Calculated properties

Lu4PdAuCu2 in No. 6 by r²SCAN => average volume per atom 20.8 Å³ per atom
MgS2 in No. 205 by r²SCAN => average volume per atom 18.9 Å³ per atom
Cu3VSe4 in No. 215 by MACE-MPA-0+D3(BJ) (machine-learned potential) => average volume per atom 20.7 Å³ per atom
CoIn6Bi2 in No. 189 by MACE-MPA-0 (machine-learned potential) => average volume per atom 26.0 Å³ per atom
AuIn2 in No. 140 by PET-MAD-S 1.6 (machine-learned potential) => average volume per atom 22.4 Å³ per atom [expt.: AuIn2 (Fm-3m): volume = 22.91 Å³/atom (diffraction)]
ordered SrMg0.5Zn0.5 in No. 123 by PBEsol => average volume per atom 31.4 Å³ per atom
Ca4CoNi3O4 in No. 69 by MACE-MPA-0 (machine-learned potential) => average volume per atom 16.1 Å³ per atom
Cs2MgCl4 in No. 139 by r²SCAN => average volume per atom 31.4 Å³ per atom [expt.: Cs2MgCl4 (Pnma): volume = 34.72 Å³/atom (diffraction)]
ordered Hf0.5Zr2.5Ru2 in No. 123 by PBEsol => average volume per atom 17.8 Å³ per atom
TaSe4 in P4/mcc by MACE-MPA-0 (machine-learned potential) => average volume per atom 23.0 Å³ per atom
TiNi in No. 129 by r²SCAN => average volume per atom 13.4 Å³ per atom [expt.: TiNi (P21/m): volume = 13.73 Å³/atom (diffraction)]
Be2SnSiSb2As2 in P1 by PET-MAD-S 1.6 (machine-learned potential) => average volume per atom 23.2 Å³ per atom
Mg4La4ZnCd3In4 in No. 215 by r2SCAN+D3(BJ)+SOC => average volume per atom 25.1 Å³ per atom
MgHg2Se3 in Cm by HSE06 => average volume per atom 28.4 Å³ per atom
KTaO3 in Pm-3m by r²SCAN => average volume per atom 12.8 Å³ per atom [expt.: volume = 12.69 Å³/atom (298 K, diffraction)]
Mg2Hg2SeS3 in No. 6 by PBEsol => average volume per atom 24.8 Å³ per atom
RhCo2Ni in P3m1 by PBEsol => average volume per atom 11.4 Å³ per atom
V10CuAu in C2/m by PET-OMAD-S (machine-learned potential) => average volume per atom 13.1 Å³ per atom
Mg2ZnO3 in Ama2 by r²SCAN => average volume per atom 14.4 Å³ per atom
Tl2ZnSiTe4 in No. 121 by PET-OMat-S (machine-learned potential) => average volume per atom 32.0 Å³ per atom
HfSi in C2/c by PBEsol => average volume per atom 16.6 Å³ per atom [expt.: HfSi (Pnma): volume = 16.97 Å³/atom (diffraction)]
TlAu3O6 in No. 12 by HSE06+D3 => average volume per atom 14.2 Å³ per atom
LaNiCuAl2 in P4/nmm by r²SCAN => average volume per atom 18.2 Å³ per atom
Hf3TiV2Si4Ge2 in No. 25 by r²SCAN => average volume per atom 15.8 Å³ per atom
Zr2CrTiMn2 in No. 63 by HISS (remark: doubtful: it relaxed to a cell whose proportions differ from the given one's by over 8%) => average volume per atom 15.4 Å³ per atom
Fe5As4 in No. 44 by PET-OMat-S (machine-learned potential) => average volume per atom 13.9 Å³ per atom
Y3AgZn2 in No. 123 by LDA => average volume per atom 21.3 Å³ per atom
Ti3GaC in P4/mbm by MACE-MPA-0 (machine-learned potential) => average volume per atom 14.1 Å³ per atom
TaCo in No. 194 by PBEsol => average volume per atom 13.7 Å³ per atom
Zr4NbC4 in No. 87 by r²SCAN => average volume per atom 14.1 Å³ per atom
ZnCdSn6Te8 in No. 139 by r²SCAN => average volume per atom 30.7 Å³ per atom
AgAuO3 in No. 9 by SevenNet-l3i5 (machine-learned potential) => average volume per atom 13.8 Å³ per atom